Computed values

When calcium silver selenide (CaAg₂Se₄) (#88) is calculated with optPBE-vdW, the ΔEf is -0.53 eV per atom.

When the V-Mn-Pd compound V₂MnPd₉ (#123) (keeping the Nb₂MnPd₉ lattice) is calculated with PBEsol, the C13 is 123.3 GPa, the C33 is 225.1 GPa, the C44 is 99.12 GPa, the maximum local spin moment is 4.103 μ_B, the Hill-averaged Poisson ratio is 0.290 and the longitudinal sound speed in the polycrystalline material is 5.012 km s⁻¹.

We ran PBEsol on γ-cuprous iodide and found that its Hill-averaged Poisson ratio is 0.353, its longitudinal sound speed in the polycrystalline material is 3.422 km s⁻¹, its transverse wave speed cT in a polycrystalline solid is 1.630 km s⁻¹ and its Debye temperature from elastic wave velocities is 182.7 K. When it is measured, the longitudinal speed of sound is 2.797 km/s (zincblende, single crystal, 300 K, Hill average of single-crystal constants, ultrasonic pulse) and the Debye temperature is 181 K (zincblende).

We ran r²SCAN on the Mg-Pt-Ni compound MgPt₂Ni (#123) (magnetic moments reversed on every other (100) plane) and found that its net spin moment is 0.00 μB/atom.

We ran PBEsol+DMFT on the Fe-Pt-Ni compound Fe₇Pt₂Ni₅ (#123) and found that its largest persistent d-electron local moment in the paramagnet is 2.336 μ_B and its maximum equal-time d-shell moment is 2.653 μ_B.

When the Ti-Pd-Au compound TiPdAu (#107) is calculated with SevenNet-l3i5 (machine-learned potential), the isotropic shear modulus μ (Hill approximation) is 35.39 GPa, the VRH-averaged elastic modulus E is 98.56 GPa, the C11 is 175.8 GPa, the C12 is 154.8 GPa, the C13 is 124.4 GPa and the C33 is 217.8 GPa.

We ran HSE06 on silver scandium selenide (AgScSe₂) (#40) (remark: doubtful: it includes the strain energy of another functional's geometry) and found that its ΔEf is -1.13 eV per atom.

We ran r²SCAN on ordered Cd₀.₅Mg₀.₅Se (#36) and found that its electron band mass is 0.15 m_e.

We ran CHGNet 0.3.0 (machine-learned potential) on cubic NbSrO₃ (under biaxial strain of +1.6% in the (111) plane) and found that its V/N is 13.8 Å3/atom. Measurements on unstrained NbSrO3 (Pnma) find a volume of 13.07 Å³/atom (diffraction).

We ran HSE06 on Zr₄Si₂CN (#164) and found that its V/N is 15.6 Å3/atom.

When titanium aluminum nitride (Ti₄AlN₃) (#194) (under biaxial strain of +3% in the (10-10) plane) is calculated with MACE-MPA-0 (machine-learned potential), the V/N is 11.8 Å3/atom. Measurements on unstrained Ti4AlN3 (P63/mmc) find a volume of 11.33 Å³/atom (diffraction).

We ran HSE06 on Mg2CdZnTe4 (Cm) and found that its calculated bandgap energy is 2.29 eV.

When MoSbF₆ (#148) is calculated with PBEsol, the maximum local spin moment is 2.454 μ_B.

When Ga₆PAs₅ (#146) is calculated with HSE06, the absorption edge at α = 10 μm⁻¹ is 2.820 eV, the optical reflectance for 589 nm light is 29.00 %, the n(589 nm) is 3.327, the optical extinction coefficient at a wavelength of 589 nm is 0.149, the n(193 nm) is 1.945 and the optical extinction coefficient at a wavelength of 193 nm is 3.028.

We ran vdW-DF on ordered TlRbTe₀.₅Se₀.₅ (#15) (keeping the Cs₂Rb₂TeSe lattice) and found that its calculated bandgap energy is 0.85 eV.

When ordered Ti₀.₇₅Zr₀.₂₅S₀.₇₅Se₁.₂₅ (#8) is calculated with LDA (remark: doubtful: the average over energy may be far from the value at the Fermi level itself, and can even change the other way), the D(E) averaged from about 0.4 eV below to about 0.4 eV above EF is 0.335 states/eV per atom.

When calcium lead bromide (CaPb₂Br₆) (#166) is calculated with r²SCAN (remark: doubtful: it includes the strain energy of another functional's geometry), the ΔEf is -1.60 eV per atom.

We ran r²SCAN on tin telluride (Sn₂Te₃) (#166) (under biaxial strain of +1.2% in the (0001) plane) and found that its calculated bandgap energy is 0.00 eV.

When NiAs-type TiTe (P63/mmc) (at 1.5 GPa) is calculated with r²SCAN, the V/N is 21.0 Å3/atom. Measurements on TiTe (P63/mmc) at ambient pressure find a volume of 20.34 Å³/atom (diffraction).

When rhombohedral bismuth iron oxide (#161) ([1-100]–[11-20] shear strain: +1.8%) is calculated with r2SCAN0, the net spin moment is 0.00 μB/atom. In the lab, BiFeO3 (perovskite) shows a saturation moment per atom of 0.01 μB (in a saturating field, 5 K, weak ferromagnetism of canted antiferromagnet, epitaxial film, SQUID magnetometry).

We ran r²SCAN on cadmium zirconium oxide (Cd₂Zr₃O₈) (#12) (under biaxial strain of +0.5% in the (010) plane) (remark: doubtful) and found that its hole effective mass (harmonic mean over directions) is 1.831 m_e.

We ran r2SCAN+rVV10 on AlB₂N₃ (#12) (P = 0.5 GPa) and found that its V/N is 10.1 Å3/atom.

We ran vdW-DF-cx on the Zr-Ni-Ga-Al compound Zr₃NiGa₂Al₃ (#189) and found that its D(E) averaged from about 0.2 eV below to about 0.2 eV above EF is 0.746 states/eV per atom.

We ran rVV10 on C₁₀H₁₄O₄Pt (#2) (P = 1.5 GPa) (remark: without LO-TO splitting) and found that its highest-frequency Γ mode without LO–TO splitting is 3129 cm-1.